1. NbW2CN2 (Cm), -0.75% biaxial strain in the (001) plane: rev-vdW-DF2 density of states within about 0.2 eV of the Fermi level 0.309 states/eV per atom, energy relative to the unstrained cell 2.755 meV/atom, mean in-plane stress, positive in tension -5.680 GPa
2. K3NiVO4 (Cmcm, #63): PBE+U lattice constant a 6.239 Å, lattice constant b 9.470 Å, lattice constant c 10.82 Å
3. MoMnP2 (P-3m1, #164): MACE-MPA-0 (machine-learned potential) formation energy -0.58 eV/atom
4. TlAuP2 (R3m, #160): PBEsol formation energy 0.28 eV/atom
5. wurtzite cadmium(II) oxide: PET-OMAD-S (machine-learned potential) elastic constant C44 14.08 GPa, Poisson's ratio (Hill average) 0.439, longitudinal speed of sound in a polycrystal 4.254 km/s, transverse speed of sound in a polycrystal 1.406 km/s, elastic Debye temperature 188.3 K; vs experiment: CdO (Fm-3m): Debye temperature = 450 K
6. Al4PAs2Sb (Pm, #6), +1.6% uniaxial strain parallel to [001]: PBEsol volume 23.9 Å³/atom
7. Au3Cu (Pm-3m, #221), (001) biaxial strain, ε = +1.5%: r2SCAN (remark: without LO-TO splitting) highest zone-center phonon frequency 157 cm-1
8. NaCl-type hafnium monocarbide: PBEsol bulk modulus 255 GPa; vs experiment: bulk modulus = 243 GPa (rock salt, single crystal, from measured single-crystal elastic constants)
9. Ru7Ni (P4/mmm, #123): vdW-DF (remark: doubtful: it includes the strain energy of another functional's geometry) formation energy 0.54 eV/atom
10. FePdAs2Se2 (P21, #4), +3% [100]/[010] shear strain: PBEsol mean distance to the nearest neighbour 2.351 Å, shortest distance from Se to its first shell of neighbours 2.321 Å, longest distance from Se to its first shell of neighbours 2.585 Å
11. SnGeSSe3 (P3m1, #156), (0001) biaxial strain, ε = -0.8%: PET-OMat-S+D3(BJ) (machine-learned potential) energy relative to the unstrained cell 1.346 meV/atom, mean in-plane stress, positive in tension -1.166 GPa
12. cubic dimagnesium germanide: LDA hole mass (harmonic mean over directions) 0.163 m_e; vs experiment: hole mass = 0.31 m_e (quoted in a review)
13. CdHgSTe (P4/mmm): PBE volume 25.3 Å³/atom
14. WNi (P4/mmm, #123): PET-OMat-S (machine-learned potential) volume 13.4 Å³/atom
15. LaLuAl2O6 (P-3m1, #164): MACE-MPA-0 (machine-learned potential) shear modulus (Hill average) 60.20 GPa, Young's modulus (Hill average) 159.4 GPa, elastic constant C11 182.2 GPa, elastic constant C12 113.5 GPa, elastic constant C13 136.3 GPa, elastic constant C33 257.2 GPa
16. MgHgF4 (Cmmm, #65), (100) plane strained biaxially by +1.6%, remaining dimensions unchanged: LDA calculated smallest direct gap 2.377 eV
17. ScGe2SbTe5 (P3m1, #156), (0001) biaxial strain, ε = -0.5%: PBEsol0 calculated band gap 1.27 eV
18. ZrCuInBi (P4/nmm, #129), (001) biaxial strain, ε = -2%: PBE (remark: doubtful) strain normal to the (001) plane 2.149 %
19. Sr3Ti2SnO9 (P-3m1, #164): PBE density 5.380 g/cm³, mean distance to the nearest neighbour 2.138 Å, lattice constant a 5.651 Å, lattice constant c 6.934 Å, mean distance from the Sr site to its 8 nearest neighbours 2.814 Å
20. Ga8P3NAs4 (R3m, #160): revPBE volume 21.9 Å³/atom
21. RuCrCN (P63mc): AM05 volume 8.9 Å³/atom
22. HfPtSe2Te2 (P2/m, #10): LDA density of states within about 0.2 eV of the Fermi level 0.272 states/eV per atom
23. SnAsSe, atomically thin sheet: r2SCAN ionization energy 6.07 eV
24. LiSr2CoN2 (P42/mnm), spins ferromagnetic: LDA (remark: doubtful: it includes the strain energy of another functional's geometry) formation energy -0.89 eV/atom